Calculated properties

PET-MAD-S 1.6 (machine-learned potential) gives ordered ZrGe0.5Sn0.5O4 (I-4, no. 82) a volume of 11.0 Å³ per atom.

r2SCAN predicts that orthorhombic barium hydride has a density of 4.185 g/cm³, a mean distance to the nearest neighbour of 2.665 Å, a lattice constant a of 6.792 Å, a lattice constant b of 4.146 Å, a lattice constant c of 7.852 Å and a mean distance from the Ba site to its 9 nearest neighbours of 2.782 Å. Experiment gives BaH2 (Pnma) a density of 4.16 g/cm³ (orthorhombic, 298 K) and a = 6.792, b = 4.168, c = 7.858 Å (diffraction, on the paper's own axes).

LDA predicts that CrCdGaF6 (P312, no. 149) (remark: doubtful: it relaxed to a cell whose proportions differ from the given one's by over 8%) has a hole mass (harmonic mean over directions) of 1.777 m_e and a largest spin moment on one atom of 2.949 μB.

r2SCAN gives WPt2Cu (Pmmm, no. 47) (with the lattice vectors of WRh2Cu) a mean distance to the nearest neighbour of 2.652 Å and a mean distance from the Pt site to its 12 nearest neighbours of 2.689 Å.

MACE-MPA-0 (machine-learned potential) predicts that Pt2Ni3 (R-3m, no. 166) has a lowest optical phonon at the zone centre (negative if imaginary) of 54.47 cm⁻¹.

HSE06 predicts that La2FeZnO6 (R-3, no. 148) (P = 15 GPa) has a volume of 10.8 Å³ per atom.

r2SCAN gives GaVO4 (gallium vanadate) (Cmcm, no. 63) a static permittivity of 10.4.

PBEsol predicts that CsAuSe3 (C2/c) (+3.6% shear strain between [001] and [010]) has an energy relative to the unstrained cell of 0.549 meV/atom and a shear stress of 0.163 GPa.